Calculated properties

compound  space group  system  method  remark  result  measured
tetragonal CuCdF4  No. 140  -  r²SCAN  -  formation energy -2.17 eV per atom  -
AgAsTeO6  P312  -  r²SCAN  -  formation energy -0.99 eV per atom  -
rhombohedral GdNb4C5  No. 166  -  r²SCAN  -  shear modulus 183 GPa; Young's modulus 446 GPa  -
CdAsO2F  P1  -  HSE06+D3  -  net magnetic moment 0.00 μB per atom  -
hexagonal Ti3PtB4  No. 187  spin-unpolarized  GGA-PBE  -  volume 10.5 Å³ per atom  -
trigonal LiCuCr2O4  No. 164  -  r²SCAN+U  -  largest atomic moment 2.41 μB; magnetisation 0.00 T; lead of parallel spins over the best other order -25 meV per magnetic atom  -
tetragonal KCuHgS2  No. 119  -  r²SCAN  -  density 5.44 g/cm³; energy above competing phases 134 meV/atom; cohesive energy 2.75 eV/atom  -
triclinic copper(II) tungstate  -  -  r²SCAN  -  spin polarisation of a current along its best direction 0.0 %; largest altermagnetic splitting 0.00 eV; mean altermagnetic splitting 0.000 eV  -
cubic Sr3Hg3Bi4  No. 220  -  r²SCAN+rVV10  -  net magnetic moment 0.00 μB per atom  -
orthorhombic CoBe2B2  No. 71  -  r²SCAN  -  calculated band gap 0.00 eV  -
monoclinic Lu3TeS2Br3  No. 11  -  r²SCAN+D4  the crystal is unstable  energy to give off solid Br 2.24 eV per Br atom  -
SmBi2O4I  P4/mmm  -  GGA-PBE  -  volume 19.4 Å³ per atom  volume = 18.60 Å³/atom (diffraction)
LiBaNbO4  I-4  -  HSE  -  net magnetic moment 0.00 μB per atom  -
rhombohedral Li2MnSe2  No. 166  -  r²SCAN+rVV10  -  largest atomic moment 4.26 μB; magnetisation 0.00 T; lead of parallel spins over the best other order -83 meV per magnetic atom  -
hexagonal NaAgTe  No. 187  -  r²SCAN  -  density 5.05 g/cm³; energy above competing phases 84 meV/atom; cohesive energy 2.65 eV/atom  -
monoclinic CPNCl2  No. 11  -  r²SCAN+D4  -  net magnetic moment 0.00 μB per atom  -
orthorhombic TlGaO2  No. 46  -  r²SCANh  -  formation energy -1.58 eV per atom  -
orthorhombic Rb2InGaH4  No. 51  -  HSE  -  calculated band gap 1.01 eV  -
RbNa(NO3)2  R3m  -  r²SCAN  -  formation energy -1.00 eV per atom  -
InCr3S6  R-3  -  HSE  -  narrowing of the HSE06 gap on aligning the spins 0.21 eV; HSE06 gap with parallel spins 1.59 eV  -
orthorhombic KNaNi2F6  No. 31  -  r²SCAN  -  calculated least direct gap 3.29 eV  -
monoclinic Cd2Mn3O8  No. 12  -  r²SCAN+rVV10  -  net magnetic moment 0.00 μB per atom  -
trigonal Li2PdI6  No. 162  -  r²SCAN+rVV10  -  density 5.33 g/cm³; cohesive energy 2.39 eV/atom  -
tetragonal SrLa2Ga2O7  No. 139  -  PBE0  -  calculated band gap 5.44 eV  -
tetragonal Mn4Fe4N  No. 139  -  r²SCAN  -  net magnetic moment 0.00 μB per atom  -
Hf2MnCu  P4/mmm  -  r²SCAN  -  volume 17.3 Å³ per atom  -
rhombohedral sodium yttrium sulfide (NaYS2)  No. 166  compare: mixture  DFT-LDA  -  volume in LDA 21.23 Å³ per atom; formation energy in LDA -1.941 eV per atom  volume = 22.49 Å³/atom (302 K, diffraction)
calcium metagermanate perovskite  No. 62  -  HSE  -  calculated least direct gap 3.99 eV; density 5.17 g/cm³; energy above competing phases 95 meV/atom  density = 5.17 g/cm³ (perovskite)
trigonal CsCu3Se2  No. 164  -  r²SCAN  without LO-TO splitting  highest zone-center phonon frequency 335 cm⁻¹  -
hexagonal LiTcO4·3H2O  No. 186  -  r²SCAN+rVV10  -  formation energy -1.37 eV per atom  -
Lu5Si6O17I5  Fmmm  -  r²SCAN+rVV10  -  volume 18.7 Å³ per atom  -
CsCl-type LaIn  -  -  derived from the RPA on formation and cohesion (on PBEsol's orbitals)  -  formation energy of a compound per In atom by the RPA -1.12 eV  -